First-principles data

VASP (PBEsol) run on GaP with 10^17.25 beryllium dopant atoms per cubic centimetre, synthesized at 750 °C with the anion share set to 0 (remark: an upper limit) finished: log10 of the compensating charge per cm³ = 12
DFT (r2SCAN) run on PaSeSi (space group I4/mmm) finished: volume = 21.4 Å³/atom
r²SCAN+rVV10 run on Cl₇Pb₂Tl (space group C2/m) finished: computed band gap = 1.89 eV
r²SCAN+U, at the ground state's structure run on BaBrCl (space group P4/nmm) finished: estimated depth of Eu²⁺'s 5d level below the conduction band = 1.29 eV
DFT (r2SCAN) run on Cu₂Ge₂HRh₄ (space group C2), non-spin-polarized finished: formation energy = -0.26 eV/atom
DFT (r2SCAN) run on Cu₄Ge₄Sc₃ (space group Immm) finished: formation energy = -0.62 eV/atom
r²SCAN+rVV10 run on Zr3BiH5 (space group P4/nmm), no spin finished: volume = 12.2 Å³/atom
DFT (r2SCAN) run on Er₂Ni₂Pb (space group Cmmm) finished: density = 10.90 g/cm³, energy above competing phases = -8 meV/atom, states at Fermi level = 0.57 per eV per atom
DFT (r2SCAN) run on CaRuP (space group P4/nmm) finished: formation energy = -0.92 eV/atom
PET-MAD run on TbZrNi2Sb2 (space group R3m), (0001) surface finished: adsorption energy of whole CH4 by a learned potential, which relaxed the structures = -0.28 eV, energy of CH4's fragments side by side by a learned potential, which relaxed the structures = -0.97 eV
DFT (r2SCAN) run on Ag₄H₂Pd₉Sr₄ (space group R-3m) finished: volume = 18.9 Å³/atom
DFT (PBE) run on IrNbNi₄ (space group F-43m) finished: magnetic moment = 0.16 μB/atom
DFT (r2SCAN) run on N₂ScTh (space group R-3m) finished: volume = 14.4 Å³/atom
r²SCAN+rVV10 run on CdGeSe3 (space group I-42d) finished: density = 5.11 g/cm³, energy above competing phases = 20 meV/atom, cohesive energy = 3.16 eV/atom
HSE06+D3 run on NPZnZr (space group P3m1) finished: computed band gap = 0.51 eV
DFT (r2SCAN) run on BaCu₄O₄Ra (space group I-4m2) finished: magnetic moment = 0.00 μB/atom
DFT (r2SCAN) run on SrCa3O4 (space group R-3m) finished: electronic permittivity by r2SCAN = 3.54
DFT (r2SCAN) run on BaGa₂Si₂ (space group I4/mmm) finished: volume = 22.5 Å³/atom
VASP (PBEsol) run on WS₂ with 10^19 niobium dopant atoms per cubic centimetre, synthesized at 700 °C with the anion share set to 0.1 (remark: in holes, at the solubility limit) finished: log10 of the doping limit per cm³ = 20.09
DFT (r2SCAN) run on Pt4Si (space group I4/mcm) finished: volume = 15.2 Å³/atom
r²SCAN+rVV10 run on Zn2TeSe (space group R3m) finished: magnetic moment = 0.00 μB/atom
DFT (PBE) run on oxygen-bridged dimer H₃CO–Si(O)(O)–O–Si–Br on a surface strained by +1% finished: strain and crowding energy = 0.43 eV per dimer
RPBE run on AlFe₅Si₄ (space group Cmmm), (100)-oriented surface finished: adsorption energy of CH3 by RPBE = 0.70 eV
r²SCAN+rVV10 run on Li₃O₄Ta (space group I4/mmm) finished: computed least direct gap = 2.16 eV [measured: Li3O4Ta (alloy, Fm-3m): smallest direct gap 4.95 eV (diffuse reflectance)]
RPBE run on orthorhombic CoP, (011)-oriented surface finished: adsorption energy of H by RPBE = -0.08 eV, adsorption energy of S by RPBE = -0.10 eV, adsorption energy of H less that of S by RPBE = 0.02 eV
r²SCAN+rVV10 run on O₆SU (space group P-1) finished: formation energy = -2.30 eV/atom [measured: O6SU (phase not stated): formation enthalpy -1845.1 kJ/mol (298.15 K)]
r²SCAN+D4 run on CdCl₂ (space group I4₁/amd) finished: density = 3.88 g/cm³, energy above competing phases = 46 meV/atom [measured: CdCl2 (R-3m): density 4.05 g/cm³ (298 K)]
HSE06, with the vacuum from r²SCAN run on AuCuO₄Sc₂ (space group R-3m), (10-14)-oriented surface finished: ionisation energy by HSE06 at the most stable face = 5.25 eV, electron affinity by HSE06 = 2.15 eV
VASP (PBEsol) run on 4H-SiC, doped with 10^20 cm⁻³ Al, grown at 2000 °C with anion share 0.8 finished: log10 of the holes per cm³ = 19.40, acceptor level = 0.160 eV, supersaturation = -0.488 eV
effective-mass theory with HSE06 parameters and dopant level run on Si with 1×10¹³ cm⁻³ Ga at +0.6% strain (remark: the next with an even envelope) finished: splitting to the next level = 32.6 meV
Our DFT code (r²SCAN) run on Ti/3-layer AlP/Si(110) heterostructure finished: electron barrier = 1.24 eV
r²SCAN+rVV10 run on CsRu₂Sb₂ (space group I4/mmm), (001)-oriented surface, same orientation, cut at a different position finished: surface energy = 0.69 J/m2